## SnAt2, two-dimensional crystal, two layers, parallel, At over Sn
sX-LDA results
electron affinity: 4.19 eV

## GeP, two-dimensional crystal, two layers, parallel, P over Ge
LDA results
ionization potential: 5.23 eV

## orthorhombic HfNbPt2Ge2 (space group No. 31)
PBEsol results
energy of formation: -0.78 eV per atom

## monoclinic Eu2HFCl2 (space group No. 11), 2 + 2 superlattice
HSE06 results
net moment: 2.33 μB per atom

## monoclinic PdCuTe2Se2 (space group No. 10), 1 + 1 superlattice
PBEsol+DMFT results
largest lasting moment of a d shell in the paramagnet: 0.032 μB
largest instantaneous moment of a d shell: 0.877 μB
mass enhancement of the quasiparticles: 1.013

## hexagonal IrGe (space group No. 194)
LDA results
remark: doubtful: it includes the strain energy of another functional's geometry
energy of formation: -0.17 eV per atom
lab value: IrGe (Pnma): formation enthalpy = -66.2 kJ/mol (by direct synthesis calorimetry)

## Pb2HfZrO6 (space group Amm2), 2 + 2 superlattice
vdW-DF-C09 results
hole mass (harmonic mean over directions): 0.583 m_e

## tetragonal TaNbWAl (space group No. 99), 1 + 1 superlattice
PBEsol results
volume: 16.6 Å³ per atom

## Cs2LaScCd2S6 (space group C2/m), 1 + 1 superlattice
PET-OMat-S (machine-learned potential) results
shear modulus (Hill average): 14.10 GPa
Young's modulus (Hill average): 35.41 GPa
highest zone-centre vibration of the computed cell: 309.2 cm⁻¹
Poisson's ratio (Hill average): 0.256
longitudinal speed of sound in a polycrystal: 3.267 km/s
transverse speed of sound in a polycrystal: 1.872 km/s

## tetragonal ordered MgS0.25Se0.75 (space group No. 121)
r2SCAN results
remark: doubtful
hole mass (harmonic mean over directions): 0.618 m_e

## VW2Si3C6 (space group P3m1)
HSE06 results
remark: doubtful: it includes the strain energy of another functional's geometry
energy of formation: 0.21 eV per atom

## monoclinic ordered Ba0.5Ca0.5Pt2BiSb (space group No. 6), 1 + 1 superlattice
PBEsol results
density of states within about 0.4 eV of the Fermi level: 0.492 states/eV per atom